Computed values

Ga₂AlP₃ (#36) by DFT (r2SCAN) (remark: without LO-TO splitting) -> maximum zone-center phonon frequency (no LO-TO splitting) 438 cm^-1
Si₄GeSn₃ (#160), (0001) plane strained biaxially by -2% by DFT (PBEsol) (remark: without LO-TO splitting) -> maximum zone-center phonon frequency (no LO-TO splitting) 441 cm^-1
skippenite (Bi₂Se₂Te) (#166), biaxially strained by +1.5% in the (0001) plane, cell otherwise fixed by rVV10 (remark: without LO-TO splitting) -> maximum zone-center phonon frequency (no LO-TO splitting) 152 cm^-1 [experiment: unstrained Bi2Se2Te (rhombohedral tetradymite-type, R-3m): highest zone-centre phonon 159 cm⁻¹ (300 K, polarised micro-Raman)]
Be5Ti (P6/mmm) by DFT (PBEsol) (remark: without LO-TO splitting) -> maximum zone-center phonon frequency (no LO-TO splitting) 778 cm^-1
Al₂B₄N₅As (#146) by DFT (r2SCAN) (remark: without LO-TO splitting) -> maximum zone-center phonon frequency (no LO-TO splitting) 1178 cm^-1
Ca₂ZnTe₃ (#164) by r2SCAN+D4 (remark: without LO-TO splitting) -> maximum zone-center phonon frequency (no LO-TO splitting) 233 cm^-1
In₃Ga₂P₃As₂ (#44), biaxially strained by +2% in the (001) plane, cell otherwise fixed by MACE-MPA-0+D3(BJ) (machine-learned potential) (remark: without LO-TO splitting) -> maximum zone-center phonon frequency (no LO-TO splitting) 326 cm^-1
Rh₃AsP (#24), (100) plane strained biaxially by +2.4% by DFT (PBEsol) (remark: without LO-TO splitting) -> maximum zone-center phonon frequency (no LO-TO splitting) 384 cm^-1
Hg₅SSe₃Te (#44) by Stillinger-Weber (force field) (remark: without LO-TO splitting) -> maximum zone-center phonon frequency (no LO-TO splitting) 333 cm^-1
ZrRhPdPt (#47) by DFT (r2SCAN) (remark: without LO-TO splitting) -> maximum zone-center phonon frequency (no LO-TO splitting) 203 cm^-1
HfZr₃W₄N₄ (#107) by DFT (PBEsol) (remark: without LO-TO splitting) -> maximum zone-center phonon frequency (no LO-TO splitting) 597 cm^-1
Si₂S₃ (#166), lattice fixed to that of Ge₂S₃ by r2SCAN+rVV10 (remark: without LO-TO splitting) -> maximum zone-center phonon frequency (no LO-TO splitting) 445 cm^-1
K₂PbBr₄ (#12) by DFT (PBEsol) (remark: without LO-TO splitting) -> maximum zone-center phonon frequency (no LO-TO splitting) 137 cm^-1
MnSiO₃ (#148), (0001) plane strained biaxially by -0.8% by rigid-ion Morse (force field) (remark: without LO-TO splitting) -> maximum zone-center phonon frequency (no LO-TO splitting) 909 cm^-1
Mo₂SiC (#44) by hybrid DFT (HSE06) (remark: without LO-TO splitting) -> maximum zone-center phonon frequency (no LO-TO splitting) 562 cm^-1
SiGe₇ (#115) by DFT-LDA (remark: without LO-TO splitting) -> maximum zone-center phonon frequency (no LO-TO splitting) 396 cm^-1
In3Al2P2Sb3 (R3m), +3% uniaxial strain along [1-100] by PET-OMat-S (machine-learned potential) (remark: without LO-TO splitting) -> maximum zone-center phonon frequency (no LO-TO splitting) 399 cm^-1
PbSc₂SnO₆ (#146) by DFT (r2SCAN) (remark: without LO-TO splitting) -> maximum zone-center phonon frequency (no LO-TO splitting) 666 cm^-1
HgZn4Se2Te3 (R3m), -1.2% uniaxial strain along [11-20] by Stillinger-Weber (force field) (remark: without LO-TO splitting) -> maximum zone-center phonon frequency (no LO-TO splitting) 316 cm^-1
CaTc₂O₈ (#164) by HSE06+D3 (remark: doubtful: it relaxed to a cell whose proportions differ from the given one's by over 8%; without LO-TO splitting) -> maximum zone-center phonon frequency (no LO-TO splitting) 1014 cm^-1
Mg₂HgGe (#225) by DFT (r2SCAN) (remark: without LO-TO splitting) -> maximum zone-center phonon frequency (no LO-TO splitting) 198 cm^-1
NbZr₂ (#191) by SOGGA (remark: without LO-TO splitting) -> maximum zone-center phonon frequency (no LO-TO splitting) 178 cm^-1
Sn₂Ge₅Si (#156), under uniaxial strain of -1.5% in the [0001] direction by DFT (r2SCAN) (remark: without LO-TO splitting) -> maximum zone-center phonon frequency (no LO-TO splitting) 385 cm^-1
Al₂Ga₃N₅ (#44) by DFT (r2SCAN) (remark: without LO-TO splitting) -> maximum zone-center phonon frequency (no LO-TO splitting) 766 cm^-1